DFT results

| formula | space group | case | theory | remark | ΔHf [eV per atom] | measured |
|---|---|---|---|---|---|---|
| gallium lutetium oxide GaLuO3 | R3c | - | PBEsol | - | -2.8 | - |
| tin zirconium tungsten selenide SnZrWSe6 | P3m1 | - | PET-OMat-S (machine-learned potential) | doubtful: it includes the strain energy of another functional's geometry | -0.6 | - |
| tantalum ruthenium nitride Ta2RuN3 | P-62m | - | MACE-MPA-0 (machine-learned potential) | - | -0.7 | - |
| intermetallic TiMoAl4 | Amm2 | - | PBE | - | -0.3 | - |
| 3R-CaSi2 | - | initially R-3m, polymorph 1 | r2SCAN | - | -0.4 | CaSi2 (6-layer polytype, R-3m): formation enthalpy = -113.4 kJ/mol (powder, 298 K, Knudsen effusion mass spectrometry and microbalance) |
| zinc-blende AlAs | F-43m | - | PET-OMat-S (machine-learned potential) | - | -0.5 | formation enthalpy = -27.8 kcal/mol (298 K) |
| InGaNSb | Pmn21 | - | PBEsol | - | -0.1 | - |
| indium phosphide InP | I4/mcm | - | PET-OMat-S (machine-learned potential) | - | 0.3 | InP (F-43m): formation enthalpy = -0.46 eV/atom (298 K) |
| platinum cobalt silicide PtCo3Si4 | R3 | - | r2SCAN | - | -0.4 | - |
| GeO6PbZn2 | R3 | - | PBE | - | -1.2 | - |
| SeSn2Te | P4mm | - | r2SCAN | doubtful: it includes the strain energy of another functional's geometry | 0.2 | - |
| tin magnesium oxide SnMgO2 | P4mm | - | MACE-MPA-0+D3(BJ) (machine-learned potential) | - | -1.9 | - |